With MACE-MPA-0 (machine-learned potential), we obtain for B2 iron monoaluminide (-2% biaxial strain in the (110) plane) an average volume per atom of 11 Å³ per atom. In experiments on unstrained FeAl (Pm-3m), the volume is 12.32 Å³/atom (diffraction).

With HSE, we obtain for lutetium scandium aluminum oxide (LuScAl2O6) (space group #44) a computed energy gap of 5.6 eV.

With HSE, we obtain for GeSb2Se4 (space group R3m) (remark: doubtful: the step to a band edge, which was taken from another method's bands, may not hold here) a computed energy gap of 0.2 eV.

Calculations on copper indium aluminum oxide (Cu4In3AlO8) (space group #10) (at 4 GPa) with r²SCAN (remark: doubtful) yield a hole conductivity effective mass (directional harmonic mean) of 3.152 m0.